Computed values

hybrid DFT (HSE06) gives CsCuF6 in R-3 a calculated band gap of 2.9 eV.
MS1 gives CoSb2-type iridium pernitride (+0.5% uniaxial strain along [010]) an electron effective mass of 1.48 electron masses.
PET-OMat-S (machine-learned potential) predicts that NiAs-type PtSn in P63/mmc (+2.25% biaxial strain in the (11-20) plane) has a volume of 21 Å³ per atom. As measured, unstrained PtSn (P63/mmc) has a volume of 19.91 Å³/atom (diffraction).
hybrid DFT (HSE06) predicts that CdHgZn4Se6 in P3m1 has a calculated band gap of 1.2 eV.
hybrid DFT (HSE06) predicts that gallium(III) selenide in P6_1 has a calculated smallest direct gap of 1.956 eV. Experimentally, Ga2Se3 (α, sphalerite, F-43m) has a smallest direct gap of 2.1 eV.
OFR2 predicts that RhAl5 in P4/mmm has a volume of 15 Å³ per atom.
DFT (LDA) gives InNiSb in F-43m a density of states within about 0.2 eV of the Fermi level of 0.362 states/eV per atom, a mean Fermi velocity of 7.547 10⁵ m/s, a shear modulus (Hill average) of 39.78 GPa, a Young's modulus (Hill average) of 106.0 GPa, an elastic constant C11 of 171.7 GPa and an elastic constant C12 of 72.46 GPa.
DFT-PBEsol predicts that La4PdPtN4 in Cmmm has a volume of 17 Å³ per atom.
DFT (r2SCAN) predicts that BaPdRhGe2 in F222 (at 1 GPa) has a lattice constant a of 6.268 Å, a lattice constant b of 11.79 Å, a lattice constant c of 17.56 Å, a density of 7.554 g/cm³, a mean distance to the nearest neighbour of 2.637 Å and a shortest distance from Pd to its first shell of neighbours of 2.473 Å.
hybrid DFT (HSE06) predicts that MoZn in I4/mmm has a volume of 15 Å³ per atom.
DFT (r2SCAN) predicts that MgCd4SeTe4 in R3m has a lattice constant a of 4.570 Å, a lattice constant c of 55.88 Å, a density of 5.241 g/cm³ and a mean distance to the nearest neighbour of 2.773 Å.
DFT (r2SCAN) predicts that TaOsAgO6 in P312 (+2% biaxial strain in the (0001) plane) has a strain normal to the (0001) plane of -2.094 %.